Simulation summary

C4H8N3O4As (space group P1, triclinic), at a pressure of 2 GPa by r2SCAN+D3(BJ) -> volume 8.7 Å³ per atom
B1 InP, +2.4% strain applied along the [110] axis by GAM -> volume 22.0 Å³ per atom [experiment: unstrained InP (F-43m): volume 25.41 Å³/atom (diffraction)]
Ta5NbSi4 (space group P4/m, tetragonal) by PBEsol -> volume 15.5 Å³ per atom
BiInCl6 (space group R-3, rhombohedral) by HSE06 -> volume 27.7 Å³ per atom
SnSi4C (space group P3m1, trigonal), biaxial ε∥ = -1%, (0001) plane by rev-vdW-DF2 -> volume 17.9 Å³ per atom
PtNi3S6 (space group R-3, rhombohedral), 50% unlike-species pairs, R-3 ordering by PBEsol -> volume 15.0 Å³ per atom
hexagonal SrNiO3 (space group P63/mmc, hexagonal), at a pressure of 6 GPa by vdW-DF -> volume 12.1 Å³ per atom
ScIn5B2N8 (space group P3m1) by LAK -> volume 13.8 Å³ per atom
BiAt3 (space group R-3, rhombohedral) by rev-vdW-DF2 -> volume 45.4 Å³ per atom
BaCuZn3 (space group Pm-3m) by r2SCAN -> volume 21.8 Å³ per atom
Hf2ZrSiC4 (space group P3m1), P3m1 order with 20% unlike pairs by PBEsol -> volume 14.4 Å³ per atom
BaSrTi2O6 (space group Pmm2, orthorhombic) by r2SCAN -> volume 12.5 Å³ per atom
Hg2Zn3S2Te3 (space group R3m, rhombohedral), -1.5% strain applied along the [1-100] axis by N12 -> volume 27.1 Å³ per atom
Na2LaYS4 (space group P2/m, monoclinic) by PBEsol -> volume 23.4 Å³ per atom
RhCo3Ni2Al6 (space group I4/mmm) by r2SCAN (remark: doubtful) -> volume 11.9 Å³ per atom
HfTaNb2Ni4Si8 (space group I4mm, tetragonal), non-spin-polarized by PBEsol -> volume 13.7 Å³ per atom